## B27 TiSi (1 0 0) surface, 9.7 Å thick
DFT (PBE) results
workfunction: 3.0 eV

## AuCuSn$_{2}$, (10$\bar{1}$0) thin film, t ≈ 8 Å, outermost Sn atoms replaced with Sb
PBE+D3 results
workfunction: 4.9 eV

## NiSi$_{2}$P$_{3}$ (0 1 0) surface in Imm2, 11.1 Å thick
DFT (PBEsol) results
workfunction: 5.5 eV

## TaTe$_{2}$, two-dimensional crystal
DFT-LDA results
workfunction: 4.7 eV

## MnP-type NiSi in Pnma, (001) surface, 5.6 Å film
DFT (PBE) results
workfunction: 4.3 eV
experimental value: NiSi (Pnma): work function 4.82 eV

## B33 ZrNi in Cmcm, (001) surface, 6.1 Å film
revPBE results
workfunction: 3.1 eV

## WGeSi (1 1 0) surface in I4mm, 4.6 Å thick
DFT (PBE) results
workfunction: 4.5 eV

## AuInSn$_{2}$, (110) thin film, thickness t ≈ 7 Å (ordered-cell indices), Ag substitution at the outermost In sites
r2SCAN meta-GGA results
remark: doubtful
workfunction: 4.5 eV

## CoSi$_{2}$ (11$\bar{2}$0) surface in P$\bar{3}$m1, 4.2 Å thick
DFT-LDA results
workfunction: 4.9 eV
experimental value: CoSi2 (Fm-3m): work function 4.77 eV (photoemission in ultrahigh vacuum)

## CoNiSi4 in P4/mmm, (101) surface, 9.3 Å film
DFT (PBE) results
workfunction: 5.0 eV

## GePtS$_{2}$Se$_{2}$, $\mathrm{I_{Se}}$ center in a sheet, on 1 of 12 sublattice sites
DFT (PBEsol) results
remark: doubtful
workfunction: 4.9 eV

## PdAu (11$\bar{2}$0) surface in R$\bar{3}$m, 8.4 Å thick
DFT-LDA results
workfunction: 5.4 eV

## WMoSb$_{2}$ (11$\bar{2}$0) surface in P$\bar{6}$m2, 3.6 Å thick
DFT (PBE) results
workfunction: 4.7 eV

## rock-salt InN in Fm-3m, (001) surface, 9.3 Å film
DFT (PBEsol) results
remark: doubtful
workfunction: 4.3 eV

## NbWGe2Si2 in Amm2, (010) surface, 9.4 Å film
DFT (PBE) results
workfunction: 4.2 eV

## VN (1 1 0) surface in F$\bar{4}$3m, 7.7 Å thick
DFT-LDA results
workfunction: 4.8 eV
experimental value: VN (Fm-3m): work function 3.56 eV

## beta-NiAl (1 0 1) surface, 12.2 Å thick
DFT (PBE) results
workfunction: 4.8 eV
experimental value: NiAl (CsCl structure (B2), Pm-3m): work function 4.81 eV ((110) face, photoemission low-energy cutoff)

## MoCr2Si6 in C222, (001) surface, 12.9 Å film
PBE+rVV10L results
remark: doubtful
workfunction: 4.4 eV

## Cu$_{2}$As (0 0 1) surface in P4/nmm, 5.9 Å thick
DFT-LDA results
workfunction: 5.3 eV

## HfSTe in P3m1, two-dimensional crystal, 5 ML
PBE+D3(BJ) results
remark: doubtful
workfunction: 4.8 eV

## InBi in F-43m, (110) surface, 14.5 Å film
DFT (PBE) results
workfunction: 4.1 eV

## Mo, (001) film, about 8 Å thick, with Au for the outermost Mo
DFT (PBE) results
workfunction: 5.0 eV

## WMo$_{2}$C$_{3}$ (11$\bar{2}$0) surface in P$\bar{6}$m2, 7.2 Å thick
DFT-LDA results
workfunction: 4.7 eV

## TiMoC (11$\bar{2}$0) surface in P3m1, 6.0 Å thick
RPBE results
workfunction: 2.9 eV